{"formula": "half-Heusler LiAuSb", "xc": "r²SCAN", "formation energy from the elements [eV per atom]": -0.50}
{"formula": "Dy6ReO12", "sg": "P21/c", "xc": "r²SCAN", "remark": "4f moments left out; the magnetic order is undecided", "magnetic moment per atom [μB/atom]": 0.05}
{"formula": "NaSbS2", "sg": "C2/c", "xc": "r²SCAN+rVV10", "average volume per atom [Å³ per atom]": 23.0, "expt.": "NaSbS2 (P-1): volume = 23.95 Å³/atom (diffraction)"}
{"formula": "In8SbAs7", "sg": "F-43m", "xc": "r²SCAN+rVV10", "daylight transmittance at a film thickness of 10 nm [%]": 33, "plasmonic quality factor −ε1/ε2 at 532 nm": 0.00, "optical reflectivity at a wavelength of 532 nm [%]": 40, "variation of reflectance R with polarisation at 532 nm [points]": 0}
{"formula": "MgMnPd", "sg": "P4/nmm", "xc": "r²SCAN", "density ρ [g/cm³]": 6.47, "cohesive energy of the solid [eV per atom]": 3.46, "total density of states (TDOS) at EF [per eV per atom]": 0.43}
{"formula": "Sr2AlRhO6", "sg": "Fm-3m", "xc": "GGA-PBEsol", "average volume per atom [Å³ per atom]": 11.2}
{"formula": "CaY3O2N2", "sg": "I4/mmm", "case": "(100) surface", "xc": "r²SCAN", "electron work function [eV]": 2.08}
{"formula": "Bi3TeO7", "sg": "C2221", "xc": "r²SCAN", "formation energy from the elements [eV per atom]": -1.15}